DFT results

MgAg2I4 (I-42m) by DFT (PBEsol) → B0 14 GPa
CaPtZn₃, thin film exposing the (110) face, ~10 Å thick ({112} of the parent tetragonal lattice), outermost Ca replaced by La by HSE06 hybrid DFT → calculated energy gap 0.00 eV
palmierite-type Sr₃V₂O₈, Pb on the Sr site (10-fold site), substitution level 1/6 by DFT (PBEsol) → ΔE_sub 4.38 eV
B11 TiAu (P4/nmm, tetragonal) by rev-vdW-DF2 → near-Fermi-level density of states (DOS, window half-width ≈ 0.4 eV) 0.618 states/eV per atom
Pt3Cu2In (Cmmm) by r2SCAN meta-GGA → near-Fermi-level density of states (DOS, window half-width ≈ 0.4 eV) 0.378 states/eV per atom
BaH₄O₂Br₂ (C2/c, monoclinic), N on the O site, substitution level 1/16 by HSE06 hybrid DFT → calculated largest eigenvalue gap in the neighborhood of the Fermi level 2.888 eV, calculated energy separation between the highest filled and lowest empty states 2.888 eV, total spin moment per cell 1 μB
(112̄0)-oriented CsLaTe₂ surface (R3m, rhombohedral), thickness t = 9.3 Å by HISS → calculated energy gap 2.68 eV
BeZn₇Te₈ (Amm2, orthorhombic), Cd on the Zn site (site 2 of 4), substitution level 1/14 by r2SCAN meta-GGA → ΔE_sub 0.05 eV
Ta₃TiC₄, thin film exposing the (112̄0) face, ~8 Å thick ({110} of the parent cubic lattice), outermost Ta replaced by W by HSE06 hybrid DFT → calculated energy gap 0.00 eV
(110)-oriented HfZr₄C₄N surface (I4/mmm, tetragonal), thickness t = 7.0 Å by HSEsol (remark: doubtful: it includes the strain energy of another functional's geometry) → surface energy σ 1.89 J/m²
TiAu₂Zn₂ (Cmcm, orthorhombic) by r2SCAN meta-GGA → formation energy -0.30 eV/atom
Cu3Au-type Pt₃In, Sn on the Pt site, substitution level 1/24 by r2SCAN meta-GGA → a-axis length 4.030 Å, average nearest-neighbor distance at the 12-coordinate dopant site 2.866 Å, change in average atomic volume 1.157 %
Mg₂FeO₄ (Fddd, orthorhombic), neutral Fe-on-Mg antisite, 28-atom simulation cell by HSE06 hybrid DFT → near-Fermi-level density of states (DOS, window half-width ≈ 0.4 eV) 0.087 states/eV per atom, electron spin polarization in an energy window around EF 99.90 %, total spin moment per cell 22 μB, largest single-site spin moment (m_max) 3.916 μB
Ta₃RhCo₈ (P2/m, monoclinic), Sc on the Ta site (next to 12 Co), substitution level 1/6 by r2SCAN meta-GGA → ΔE_sub 0.71 eV
IrPt, thin film exposing the (001) face, approximately 8 Å thick by DFT (PBEsol) → a-axis length 3.869 Å, unit-cell edge length b 3.869 Å, mean nearest-neighbour distance 2.664 Å, thickness between the outermost atoms 5.804 Å
Cs₄SnPb₃Br₁₂ (I4/m, tetragonal) by MACE-MPA-0 (machine-learned potential) → vt (polycrystal) 1.282 km s⁻¹, Debye temperature ΘD from the average sound velocity 123.0 K
stannite Cu2ZnGeS4 (I-42m) by r²SCAN+rVV10+SOC → calculated largest eigenvalue gap in the neighborhood of the Fermi level 0.738 eV, calculated energy separation between the highest filled and lowest empty states 0.738 eV [experiment: band gap = 2.25 eV (stannite, 300 K, direct)]
La₂Zn₂SiGe (C2/m, monoclinic) by HSE06 hybrid DFT → near-Fermi-level density of states (DOS, window half-width ≈ 0.4 eV) 0.506 states/eV per atom, ΔH_mix relative to LaZnSi (P63/mmc) and LaZnGe (P63/mmc) -0.465 meV per atom
CdO (P63/m), (10-10) surface, 4.9 Å film by HSE06 hybrid DFT → VBM depth below vacuum 4.82 eV
In3Al3PSb5 (P3m1), neutral Sb-on-In antisite (next to 4 Sb), 36-atom cell by r2SCAN meta-GGA → calculated energy separation between the highest filled and lowest empty states 0.000 eV
TiV₁₃Co₂ (Cm, monoclinic), two widely spaced dopants by DFT (PBEsol) (remark: doubtful: the cells may differ in a second way, such as a distortion that only some of them made, so their differences needn't come from the stated change) → E(pair) − E(isolated defects) -0.323 eV
CdClI (P2₁/m, monoclinic), 2D slab, thickness of 2 layers by HISS → VBM depth below vacuum 7.41 eV
TaO2F (Imma) by PBEsol0 → calculated largest eigenvalue gap in the neighborhood of the Fermi level 4.827 eV, calculated energy separation between the highest filled and lowest empty states 4.827 eV [experiment: TaO2F (perovskite-type with empty A site, Pm-3m): band gap = 4.1 eV (powder, diffuse reflectance)]
FrTl₂Cl₃ (I4/mmm, tetragonal), neutral Tl-on-Fr antisite, 30-atom supercell, referenced to the pure elements by DFT (PBEsol) → formation enthalpy 1.73 eV
TiS₅ (Cmcm, orthorhombic) by PBEsol+DMFT → largest screened d-shell local moment in the paramagnetic phase 0.000 μB, max. d-shell μ_inst 1.487 μB
VMo₂ (Cmcm, orthorhombic) by r2SCAN meta-GGA → a-axis length 3.092 Å, unit-cell edge length b 13.11 Å, unit cell dimension c 4.373 Å
In2BiSe (Fddd) by HSE06 hybrid DFT → calculated energy gap 0.00 eV
(100)-oriented LaCu₃P₂ surface (C2/m, monoclinic), thickness t = 19.8 Å by HISS → near-Fermi-level density of states (DOS, window half-width ≈ 0.2 eV) 0.188 states/eV per atom
(110)-oriented WIr₃Co₂ surface (C2/m, monoclinic), thickness t = 5.1 Å by DFT (PBEsol) → calculated energy gap 0.00 eV
Rb₂Ti₆O₁₃ (C2/m, monoclinic), neutral vacant Ti site (site 2 of 3), 42-atom supercell, referenced to the pure elements by MACE-MPA-0 (machine-learned potential) → formation enthalpy 12.55 eV
Ni₂PO₅ (Fddd, orthorhombic), S on the P site, substitution level 1/4 by DFT (PBEsol) → ΔE_sub 3.39 eV
ordered WS₁.₅Te₀.₅ (C2/m, monoclinic), 2D slab, thickness of 2 layers by r²SCAN+SOC → average electron effective mass 0.47 m_e